{"formula": "Au6Pd3Mn2", "sg": "C2/m", "xc": "r2SCAN", "net moment [μB/atom]": 0.82}
{"formula": "SnMnTl2Te4", "sg": "I-42m", "case": "neutral vacancy on the tin sublattice, 32-atom simulation cell", "xc": "PBEsol", "remark": "not the ground state", "net spin moment of the cell [μB]": 16, "largest spin moment on one atom [μB]": 4.134}
{"formula": "skippenite (Bi2Se2Te)", "sg": "R-3m", "case": "Ta substituting for Bi, 1 in 14", "xc": "LDA", "remark": "doubtful: it includes the strain energy of another functional's geometry", "substitution energy [eV]": 0.88}
{"formula": "Y2C electride", "sg": "R-3m", "case": "(10-11) surface, 12.2 Å film", "measured": "Y2C (R-3m): work function 2.9 eV (polycrystal, photoelectron spectroscopy)", "xc": "MS-B86bl", "work function [eV]": 2.70}
{"formula": "Au3Cu2", "sg": "I4/mmm", "case": "(110) surface, 8.0 Å film", "xc": "BEEF-vdW", "work function [eV]": 5.13}
{"formula": "MnCo", "sg": "P-3m1", "case": "(10-10) surface, 10.6 Å film", "xc": "PBEsol", "remark": "doubtful", "density of states within about 0.2 eV of the Fermi level [states/eV per atom]": 1.426, "spin polarisation near the Fermi level [%]": -3.16, "largest spin moment on one atom [μB]": 2.043}
{"formula": "Mo2Ir3Rh3", "sg": "P-6m2", "case": "neutral Mo vacancy (site 2 of 2), 24-atom cell", "xc": "PBEsol", "density of states within about 0.4 eV of the Fermi level [states/eV per atom]": 0.706}
{"formula": "WC-type molybdenum mononitride", "case": "scandium at the molybdenum position, with 5.56% scandium", "xc": "MS-B86bl", "density of states within about 0.4 eV of the Fermi level [states/eV per atom]": 0.516}
{"formula": "Ru5Nb2Ti3", "sg": "P4/mmm", "case": "(101) surface, slab thickness = 6.0 Å", "xc": "HISS", "calculated band gap [eV]": 0.00}
{"formula": "Mg2ScCu", "sg": "I4/mmm", "case": "(100) surface, 6.7 Å film", "xc": "r2SCAN", "work function [eV]": 3.46}
{"formula": "ZnCoTi2", "sg": "P4/mmm", "case": "(110) surface, slab thickness = 8.5 Å", "xc": "r2SCAN", "density of states within about 0.2 eV of the Fermi level [states/eV per atom]": 0.741, "spin polarisation near the Fermi level [%]": 26.06, "largest spin moment on one atom [μB]": 1.552}
{"formula": "Al7SiP6As2", "sg": "Imm2", "case": "dopant pair: middle", "xc": "HSE06", "calculated widest gap near the Fermi level [eV]": 1.894, "calculated gap between filled and empty levels [eV]": 0.000}
{"formula": "cristobalite-type PNO", "sg": "I212121", "case": "neutral vacancy on the phosphorus sublattice, relative to the pure elements, supercell of 48 atoms", "xc": "PBEsol", "defect formation energy [eV]": 8.40}
{"formula": "Cu3LaP2", "sg": "C2/m", "xc": "r2SCAN", "density of states within about 0.4 eV of the Fermi level [states/eV per atom]": 0.171, "shear modulus (Hill average) [GPa]": 35.68, "Young's modulus (Hill average) [GPa]": 94.24, "Poisson's ratio (Hill average)": 0.321, "longitudinal speed of sound in a polycrystal [km/s]": 4.528, "transverse speed of sound in a polycrystal [km/s]": 2.326}
{"formula": "Au2SnF8", "sg": "P-1", "case": "nanosheet, layer count 2", "xc": "LDA", "ionization energy [eV]": 8.77}
{"formula": "Pb3Sn2S5", "sg": "Immm", "case": "neutral Pb vacancy (site 2 of 2), 30-atom cell, from the pure elements", "xc": "PBEsol", "defect formation energy [eV]": 1.47}